Computed values

According to MS2, Al2AsGaP2 (P3m1) has an average volume per atom of 21 Å³/atom.

At the r²SCAN+D3(BJ) level, Ga3InSSe3 (P3m1) (under 4.5 GPa) shows a hole eff. mass (directional harmonic avg.) of 0.263 mₑ.

At the PBE level, MnPt2Se3 (P-3m1) shows a net spin moment of 0.7 Bohr magnetons per atom.

At the PET-OMat-S (machine-learned potential) level, pyrite-type IrO2 (ε_biax = +1% in the (111) plane) (remark: without LO-TO splitting) shows a top zone-centre optical mode of 661 cm^-1. As measured, unstrained IrO2 (rutile, P42/mnm) has a highest zone-centre phonon of 752 cm⁻¹ (Raman scattering).

According to r²SCAN+D3(BJ), Al3As5Ga2 (I-4m2) (ε_biax = +0.8% in the (001) plane) has a hole eff. mass (directional harmonic avg.) of 0.250 mₑ, an elastic strain energy of 1.072 meV atom⁻¹ and a mean in-plane stress (negative in compression) of 0.953 GPa.

According to r²SCAN, hexagonal diamond Si (P6_3/mmc) has a calculated minimum vertical band gap of 1.359 eV. Experiment gives Si (Fd-3m) a smallest direct gap of 3.34 eV (at zone centre).

According to r²SCAN, Hf3Ti5N8 (P2/m) (+2% biaxial strain in the (001) plane) has a length of lattice vector a of 5.458 Å, a lattice parameter b of 3.150 Å, a c lattice constant of 10.03 Å, a ρ_calc of 8.677 g/cm^3, a mean nearest-neighbour distance of 2.168 Å and a shortest center-to-vertex distance in the Ti coordination polyhedron of 2.126 Å.

At the PBE+D3(BJ) level, In2SSe (P3m1) shows a ρ_calc of 5.093 g/cm^3, a mean nearest-neighbour distance of 2.601 Å, a length of lattice vector a of 3.965 Å, a c lattice constant of 16.32 Å and a mean In-site bond distance (CN = 4) of 2.650 Å.

At the LDA level, GeSn2Zr3 (Cm) shows an E_form of -0.5 eV atom⁻¹.

According to PBE, Mn3O6S (R3) has a maximum spin magnetic moment on a single atom of 4.765 Bohr magnetons.

According to PET-MAD-S 1.6 (machine-learned potential), Al4As3Sb (P-43m) (ε_biax = +1.5% in the (001) plane) has an elastic strain energy of 3.001 meV atom⁻¹ and a mean in-plane stress (negative in compression) of 1.339 GPa.

At the PBE level, CdTe8Zn7 (R3m) (ε_biax = -1% in the (0001) plane) shows an electron effective mass m* of 0.08 mₑ.